Simulation summary

Task: estimate the DFT (r2SCAN) result for Ba6Cu4Sc3InO10Se4 in Amm2.
Answer: atomic volume 17.5 Å³ per atom

Q: What does DFT (PBEsol) give for As6 K1 Te2 Th3 Y4 in R-3m?
A: The atomic volume is 27.0 Å³ per atom.

Experiment gives BiO2 (C2/c) a volume of 13.98 Å³/atom (diffraction).
Q: What does hybrid DFT (HSE06) give for BiO2 in C2/c?
A: The atomic volume is 14.9 Å³ per atom.

Q: What does DFT (r2SCAN) give for ZnHfN2 (zinc hafnium nitride) in P63mc?
A: The atomic volume is 12.1 Å³ per atom.

Task: estimate the hybrid DFT (HSE06) result for As7 Ba7 Cu4 K1 O32 S1 in Pm.
Answer: atomic volume 17.3 Å³ per atom

Task: estimate the DFT (r2SCAN) result for TlNbO4 (thallium niobium oxide) in P21212.
Answer: atomic volume 12.9 Å³ per atom

Task: estimate the DFT (r2SCAN) result for Ac3CBi in Pnma.
Answer: atomic volume 32.4 Å³ per atom

Task: estimate the r²SCAN+rVV10 result for PbTiSnO6 (lead titanium tin oxide) in P21/c.
Answer: atomic volume 11.7 Å³ per atom

Q: What does DFT (r2SCAN) give for Be2 Mg1 O10 Si2 Y2 in P21?
A: The atomic volume is 10.9 Å³ per atom.

Task: estimate the r²SCAN+rVV10 result for In1 Mg2 Sc7 Se2 Te14 Ti1 in R3m.
Answer: atomic volume 30.3 Å³ per atom

In the lab, Li2CuO2 (Immm) shows a volume of 9.85 Å³/atom (diffraction).
Task: estimate the r²SCAN+U result for Li2CuO2 (lithium copper oxide) in Immm.
Answer: atomic volume 9.7 Å³ per atom

Task: estimate the DFT (r2SCAN) result for Ca3PbTi4O12 in R-3.
Answer: atomic volume 13.2 Å³ per atom

Q: What does DFT (r2SCAN) give for RuPt4 in R-3m?
A: The atomic volume is 14.9 Å³ per atom.

Task: estimate the DFT (PBEsol) result for ZrTa2SnC2 (zirconium tantalum tin carbide) in R3m.
Answer: atomic volume 14.9 Å³ per atom

Task: estimate the DFT (r2SCAN) result for Al4 Cu1 Na2 Ni1 Si2 in I4/mmm.
Answer: atomic volume 17.0 Å³ per atom

Q: What does DFT (r2SCAN) give for Hf4O5 (hafnium oxide) in I4/m?
A: The atomic volume is 12.2 Å³ per atom.

Task: estimate the DFT (r2SCAN) result for NbZnGaAl intermetallic in Pmmm.
Answer: atomic volume 15.2 Å³ per atom

Q: What does r²SCAN+rVV10 give for Be2 Bi2 O7 Si1 in P-421m?
A: The atomic volume is 11.4 Å³ per atom.

Q: What does HSE06+D3 give for Cd1 Li1 Na1 Se4 Si1 in Pc?
A: The atomic volume is 24.7 Å³ per atom.

Task: estimate the DFT (r2SCAN) result for Ni2RhGe3 in Cmmm.
Answer: atomic volume 14.8 Å³ per atom

Q: What does r²SCAN+rVV10 give for Ba17 K1 Li9 Sc9 Si18 in Pmm2?
A: The atomic volume is 27.8 Å³ per atom.

Q: What does r²SCAN+U give for Cl1 Mo1 O5 P1 Rb1 in P4/nmm?
A: The atomic volume is 17.6 Å³ per atom.

Q: What does DFT (r2SCAN) give for S18 Sc17 Se18 Sn1 in P-1?
A: The atomic volume is 21.6 Å³ per atom.

Task: estimate the DFT (r2SCAN) result for ReAu5Bi3Sb9 (rhenium gold bismuth antimonide) in P-3.
Answer: atomic volume 25.5 Å³ per atom

Q: What does DFT (r2SCAN) give for B1 F4 Ga1 in Pnma?
A: The atomic volume is 13.9 Å³ per atom.

In experiments on Sc2O3 (Ia-3), the volume is 11.96 Å³/atom (diffraction).
Q: What does PBE0 give for Sc2O3 (scandium oxide) in R-3c?
A: The atomic volume is 11.6 Å³ per atom.

Task: estimate the hybrid DFT (HSE06) result for Mg2NiZn3 intermetallic in R-3m.
Answer: atomic volume 15.4 Å³ per atom

Q: What does DFT (r2SCAN) give for TiNi2Si2 in I4/mmm?
A: The atomic volume is 12.7 Å³ per atom.

Task: estimate the DFT (r2SCAN) result for RbHf7N8 (rubidium hafnium nitride) in R-3m.
Answer: atomic volume 12.6 Å³ per atom

Task: estimate the DFT (r2SCAN) result for KGdO2 (potassium gadolinium oxide) in R-3m.
Answer: atomic volume 16.6 Å³ per atom

Q: What does DFT (r2SCAN) give for YbNiInGa intermetallic in Pnma?
A: The atomic volume is 18.9 Å³ per atom.

Q: What does DFT (PBEsol) give for O1 Si1 Y1 in Cmcm?
A: The atomic volume is 17.0 Å³ per atom.